hybrid DFT (HSE06) gives a 2D sheet of niobium oxide NbO₂ (remark: doubtful: this k-mesh is coarse for a metal) a work function of 7.34 eV.
DFT (r2SCAN) gives a film with its surfaces parallel to the (010) planes of ordered CaSn₀.₅Ge₀.₅ (about 9 Å thick (on the ordered crystal's own axes)) a work function of 3.54 eV.
DFT (PBEsol) predicts that the (100) surface of TiNbO4 (space group Cmmm) (13.2 Å film) has a work function of 4.80 eV.
PBE+D3(BJ) predicts that rhombohedral Bi(0001) surface (15.5 Å film) has a work function of 4.06 eV. In the lab, Bi (R-3m) shows a work function of 4.22 eV (relatively uncertain, photoemission).
DFT (PBE) gives the (11-20) surface of MoRh (space group P-6m2) (6.9 Å film) a work function of 4.29 eV.
DFT (PBE) predicts that rocksalt HfN(110) surface (9.6 Å film) has a work function of 3.70 eV. In the lab, HfN (Fm-3m) shows a work function of 3.7 eV.
DFT (PBE) gives a film with its surfaces parallel to the (010) planes of TaW intermetallic (about 9 Å thick ({110} on the underlying cubic axes), with Mo for the outermost Ta) a work function of 4.56 eV.
DFT-LDA gives the (001) facet of scandium germanide ScGe (space group Cmcm) (16.8 Å film) a work function of 3.66 eV.
DFT-LDA predicts that the (100) facet of titanium molybdenum carbide TiMoC (space group I-4m2) (8.5 Å film) has a work function of 4.31 eV.
DFT (r2SCAN) predicts that the (110) surface of W (space group Im-3m) (6.7 Å film) has a work function of 4.88 eV. Experimentally, it has a work function of 5.1 eV ((110) face, clean metal, UV photoelectron spectroscopy).
DFT (r2SCAN) predicts that the (101) surface of gamma-TiCu (space group P4/nmm) (11.1 Å film) has a work function of 4.39 eV.
DFT (r2SCAN) predicts that the (001) surface of tetragonal WSi2 (space group I4/mmm) (15.7 Å film) has a work function of 4.60 eV. In experiments on WSi2 (I4/mmm), the work function is 4.7 eV (approximate mid-value of reported values).
rev-vdW-DF2 gives a 2D sheet of 2H-VS₂ (space group P6₃/mmc) (4 layers) a work function of 6.21 eV.
DFT-LDA gives the (010) surface of In2Ga3P2As3 (space group Imm2) (6.1 Å film) a work function of 5.00 eV.
DFT (PBE) gives the (11-20) facet of AuAg₆ intermetallic (space group R-3) (3.8 Å film) a work function of 4.38 eV.
SCAN gives ordered Sn₀.₅Si₀.₅O₂(001) surface (space group P-42₁m) (11.9 Å film) a work function of 5.38 eV.
DFT (PBE) gives face-centered cubic Co(110) surface (13.7 Å film) a work function of 4.42 eV. In the lab, Co (fcc, Fm-3m) shows a work function of 5 eV.
DFT (PBE) predicts that the (100) facet of palladium nickel silicide PdNiSi₂ (space group Pmn2₁) (5.1 Å film) has a work function of 4.51 eV.
DFT (PBEsol) predicts that the (001) facet of Ti₂Cu intermetallic (space group I4/mmm) (21.2 Å film) has a work function of 4.06 eV.
DFT-LDA gives a film with its surfaces parallel to the (010) planes of hafnium vanadium oxide HfVO₄ (about 13 Å thick ({110} on the underlying tetragonal axes), with Se for the outermost O) a work function of 5.35 eV.
DFT (PBEsol) gives the (010) facet of iron nickel boride FeNiB₂ (space group Pmn2₁) (15.6 Å film) (remark: doubtful) a work function of 4.54 eV.
DFT (PBE) gives the (010) facet of indium selenide InSe (space group Pnnm) (11.1 Å film) a work function of 4.29 eV. When InSe (R3m) is measured, the work function is 4.5 eV ((001) face, XPS secondary-electron cutoff).
DFT-LDA gives a 2D sheet of Hf₂VS₄Se₂ (space group Cm) (1 layer) (remark: doubtful) a work function of 5.91 eV.
DFT (PBE) gives Ta₂NbGe₃Si₃(001) surface (space group C2) (13.4 Å film) a work function of 4.31 eV.
DFT (r2SCAN) predicts that the (10-10) facet of vanadium molybdenum nitride VMoN₂ (space group P6₃/mmc) (9.7 Å film) has a work function of 4.66 eV.
DFT (r2SCAN) gives ordered Zr₀.₅Ti₀.₅Si₂(010) surface (space group Amm2) (5.4 Å film) a work function of 4.42 eV.
PW91 predicts that the (10-10) facet of PdNi intermetallic (space group R-3m) (4.6 Å film) has a work function of 4.84 eV.
r2SCAN+D3(BJ) gives a sheet of TaWMo2S8 (space group Cm) (1 layer) a work function of 5.89 eV.
DFT-LDA gives a 2D sheet of HfSeTe (space group P3m1) (1 layer) a work function of 5.03 eV.
DFT (PBEsol) predicts that the (10-10) surface of 2H-LiNbS2 (space group P63/mmc) (11.5 Å film) has a work function of 4.63 eV.
DFT (PBEsol) gives the (11-20) facet of CuAl intermetallic (space group R-3m) (8.2 Å film) a work function of 4.55 eV.
rev-vdW-DF2 gives a sheet of C (space group Fmmm) (1 layer) (remark: doubtful) a work function of 4.40 eV. Experiment gives C (graphene, P63/mmc) a work function of 4.46 eV (monolayer, threshold X-PEEM).